Computed values

Calculations on CoNi2 in P-3m1 (+6.75% shear strain between [1-100] and [0001]) with MEAM (force field) yield a strain energy per atom of 11.96 meV/atom and a τ of 5.056 GPa.
Calculations on V5NbC3N3 in P3m1 with PBE yield a ΔHf of -0.75 eV per atom.
Calculations on rutile NiF2 in P42/mnm (+1.6% uniaxial strain along [110]) with PBEsol+U yield a highest spin magnetic moment among all atomic sites of 1.823 μB. Measurements on unstrained NiF2 (tetragonal, P42/mnm) find an ordered moment of 2 μB (for Ni, 23 K).
With PBEsol, we obtain for LiAgH2O2 in Pma2 (at 6 GPa) (remark: doubtful) a mh* (harmonic average over directions) of 1.582 m_0.
Calculations on MgCd4Zn3O8 in Pm (uniaxial strain ∥ [001]: -2.4%) with LDA yield a calculated band gap of 0.36 eV.
With WC, we obtain for NiCu in Cmmm (at 9 GPa) (remark: doubtful) a N(E) within ~0.2 eV of EF of 0.835 states/eV per atom.
Calculations on Si5C3Ge2 in I-4m2 ((001) plane strained biaxially by +1.6%) with SevenNet-l3i5 (machine-learned potential) (remark: doubtful: it relaxed to a cell whose proportions differ from the given one's by over 8%) yield an average volume per atom of 14.5 Å3/atom.
With HSE06@PBE, we obtain for W4S5Se3 in Cm (ordering with Cm symmetry, 25% of pairs unlike) a calculated band gap of 1.23 eV.
With LDA, we obtain for Sn5S4Se in Immm an average volume per atom of 23.6 Å3/atom.
With r2SCAN+D3(BJ), we obtain for InGaS2 in P-6m2 (remark: without LO-TO splitting) a maximum zone-center phonon frequency (no LO-TO splitting) of 351 cm⁻¹.
Calculations on NaCu2 in Fd-3m with PET-OMat-S (machine-learned potential) yield an average volume per atom of 15.7 Å3/atom.
Calculations on Al4P3As in Amm2 with PET-OMAD-S (machine-learned potential) yield an average volume per atom of 21.0 Å3/atom.
Calculations on PbGe3SSe3 in Pm with rev-vdW-DF2 yield a D_calc of 5.976 g cm⁻³, a mean nearest-neighbour distance of 2.563 angstrom, a unit-cell edge length a of 4.422 angstrom, a b-axis lattice constant of 3.928 angstrom, a c-axis lattice parameter of 11.10 angstrom and a ∠(a, c) of the conventional cell of 90.44 degrees.
Calculations on WZ indium(III) phosphide with GFN1-xTB (tight binding) yield a VRH shear modulus G of 25.63 GPa, a polycrystalline Young's modulus (Hill) of 68.28 GPa, a C11 of 103.7 GPa, a C12 of 51.81 GPa, a C13 of 43.29 GPa and a C33 of 126.7 GPa. Experiment gives InP (F-43m) a shear modulus of 34.3 GPa (isotropic average of measured elastic constants) and a Young's modulus of 86 GPa.
With r2SCAN, we obtain for lithium bismuthate (LiBiO3) in R-3c a calculated band gap of 1.12 eV. Experimentally, LiBiO3 (Pccn) has an optical gap of 1.63 eV (diffuse reflectance).
With SCAN, we obtain for Ta4Co7Cu in C2/m (+1% biaxial strain in the (100) plane) an average volume per atom of 12.4 Å3/atom.
With WC, we obtain for Ba2ZrSnO6 in P4/mmm (external pressure of 12 GPa) an average volume per atom of 13.4 Å3/atom.
Calculations on ScBi2SbS6 in R3m with LDA yield a ΔHf of -0.78 eV per atom.
With rigid-ion Morse (force field), we obtain for SrMgTi2O6 in Fm-3m (remark: without LO-TO splitting) a maximum zone-center phonon frequency (no LO-TO splitting) of 916 cm⁻¹.
Calculations on manganese bismuth (MnBi) in P63/mmc (+2.4% biaxial strain in (0001), no Poisson relaxation) with rVV10 yield a N(E) within ~0.2 eV of EF of 0.481 states/eV per atom, an average band velocity magnitude at EF of 5.271 10⁵ m/s, a spin polarization ratio near the Fermi energy of 2.44 %, a highest spin magnetic moment among all atomic sites of 3.547 μB and an average in-plane stress (σxx + σyy)/2 (tensile > 0) of 2.727 GPa. When unstrained MnBi (P63/mmc) is measured, the ordered moment is 3.5 μB (single crystal, for Mn, 300 K, single-crystal neutron diffraction).
With GW (G₀W₀@PBE), we obtain for InGa3Se4 in P3m1 a calculated band gap of 1.30 eV.
With optB88-vdW, we obtain for TaNbN2 in Imm2 a N(E) within ~0.2 eV of EF of 0.076 states/eV per atom.
With PBEsol, we obtain for Si2As3PO14 in P1 a mh* (harmonic average over directions) of 2.356 m_0.
Calculations on a 2D form of AlPN2 (biaxial in-plane strain ε = +1.6%) with PBE yield a mean nearest-neighbour distance of 1.740 angstrom, a thickness d from the bottommost to the topmost atom of 3.525 angstrom, a minimum distance from P to its nearest neighbors of 1.659 angstrom and a maximum distance from P to its first-shell neighbors of 1.797 angstrom.
Calculations on h-magnesia in P63/mmc with GW (G₀W₀@PBEsol) yield a calculated band gap of 5.68 eV. Measurements on MgO (Fm-3m) find a band gap of 7.8 eV (direct).
Calculations on diamond-cubic Ge in Fd-3m with PBEsol yield a Poisson's ratio (Voigt–Reuss–Hill average) of 0.212, an estimated Vickers hardness (empirical correlation) of 7.259 GPa, a longitudinal sound velocity vl (polycrystalline) of 4.990 km s⁻¹, a S-wave velocity of the polycrystalline material of 3.016 km s⁻¹ and a Debye temperature from elastic constants of 349.9 K. When it is measured, the Poisson's ratio is 0.28, the microindentation hardness is 7.644 GPa, the longitudinal speed of sound is 5.18 km/s (293 K), the transverse speed of sound is 3.18 km/s (298 K, quasi-isotropic) and the Debye temperature is 378 K (diamond, 0 K).
With PBEsol, we obtain for NaTaN2 in R-3m ((0001) plane strained biaxially by +4.5%) an average volume per atom of 12.7 Å3/atom.
Calculations on w-aluminum nitride (uniaxial strain ∥ [11-20]: +2.4%) with PBEsol yield a strain energy per atom of 5.613 meV/atom and a longitudinal stress in uniaxial tension (+) or compression (−) of 7.158 GPa.
With rVV10, we obtain for Sr2PdZnSi6 in Cm (external pressure of 15 GPa) a N(E) within ~0.2 eV of EF of 0.217 states/eV per atom.
Calculations on a 2D form of Sb2SeTe2 (biaxial in-plane strain ε = +1.5%) with HSE06 yield a calculated smallest direct gap of 1.132 eV.
Calculations on NbSiC2 in P63mc with PBE yield a D_calc of 4.854 g cm⁻³, a mean nearest-neighbour distance of 1.967 angstrom, a unit-cell edge length a of 3.206 angstrom, a c-axis lattice parameter of 11.14 angstrom and a mean Nb-site bond distance (CN = 4) of 2.087 angstrom.
Calculations on rock-salt hafnium mononitride ((001) plane strained biaxially by +1.5%) with PBE yield a N(E) within ~0.2 eV of EF of 0.322 states/eV per atom, an average band velocity magnitude at EF of 10.30 10⁵ m/s, a strain energy per atom of 10.10 meV/atom and an average in-plane stress (σxx + σyy)/2 (tensile > 0) of 8.752 GPa.